{"compound": "LiYZnPo3", "space_group": "Cmc21", "method": "r2SCAN+rVV10", "average electron effective mass [m₀]": 0.53}
{"compound": "AuSiP", "space_group": "P6_3mc", "method": "HSE06 hybrid DFT", "net spin moment [μ_B/atom]": 0.0}
{"compound": "Nb3Re", "space_group": "P4/mmm", "method": "DFT (PBEsol)", "E_f [eV/atom]": -0.2}
{"compound": "Sc2Hf3Ti7N12", "space_group": "P4/mmm", "method": "r2SCAN meta-GGA", "E_f [eV/atom]": -1.9}
{"compound": "Ba2HfS4", "space_group": "I4/mmm", "method": "r2SCAN+rVV10", "density ρ [g cm⁻³]": 5.06, "cohesive energy (E_coh) [eV/atom]": 5.61}
{"compound": "wolframite InTaO4", "space_group": "P2/c", "method": "r2SCAN+rVV10", "density ρ [g cm⁻³]": 8.30, "energy above the convex hull of competing phases [meV/atom]": -62, "cohesive energy (E_coh) [eV/atom]": 6.41}
{"compound": "Na2GaAlSi2O8", "space_group": "P-4", "method": "r2SCAN meta-GGA", "V/N [Å³ per atom]": 13}
{"compound": "CaIr2P2", "space_group": "P3221", "method": "r2SCAN meta-GGA", "density ρ [g cm⁻³]": 9.06, "energy above the convex hull of competing phases [meV/atom]": -28, "cohesive energy (E_coh) [eV/atom]": 5.65}
{"compound": "Tl2Cu2Sn3Se8", "space_group": "C2/m", "system": "temperature: 300", "method": "Boltzmann equation in r2SCAN", "direction-averaged lattice contribution to the thermal conductivity at 300 K from Boltzmann transport theory at the r2SCAN level [W/m-K]": 0.72, "lowest directional κL at 300 K (r2SCAN, phonon BTE) [W/m-K]": 0.26, "κph anisotropy ratio (max/min, 300 K, r2SCAN-BTE)": 3.74}
{"compound": "KMgHF2", "space_group": "Pmma", "method": "r2SCAN+rVV10", "density ρ [g cm⁻³]": 2.73, "energy above the convex hull of competing phases [meV/atom]": 13, "cohesive energy (E_coh) [eV/atom]": 3.90}
{"compound": "CdBrCl", "space_group": "R3m", "method": "r2SCAN+D4", "V/N [Å³ per atom]": 27}
{"compound": "RbK3Br4", "space_group": "Pm-3m", "method": "the Bethe-Salpeter equation (on r2SCAN's bands)", "BSE binding energy of the lowest singlet exciton [eV]": 0.931, "energy of the first bright exciton relative to the lowest singlet exciton [meV]": 0.000, "E(first non-dark singlet) − E(S1) [meV]": 0.000, "total oscillator strength density of the lowest-lying bright exciton [per nm³]": 7.72, "first bright exciton's oscillator strength in its most strongly absorbed polarisation [per nm³]": 7.7, "ΔEST [meV]": 141.3}
{"compound": "ThIr2", "space_group": "Fd-3m", "method": "r2SCAN meta-GGA", "density ρ [g cm⁻³]": 18.11, "energy above the convex hull of competing phases [meV/atom]": 7, "cohesive energy (E_coh) [eV/atom]": 7.59, "electronic density of states at the Fermi level N(EF) [per eV per atom]": 1.04}
{"compound": "K2B6H6", "space_group": "Fm-3m", "method": "r2SCAN meta-GGA", "E_f [eV/atom]": -0.4}
{"compound": "Sb2O3 (antimony(III) oxide)", "space_group": "P-3c1", "method": "r2SCAN+rVV10", "V/N [Å³ per atom]": 22, "experiment": "Sb2O3 (Fd-3m): volume = 17.10 Å³/atom (diffraction)"}
{"compound": "HfSeS2", "space_group": "P21/m", "method": "HSE06 with spin-orbit coupling", "calculated band gap [eV]": 1.6}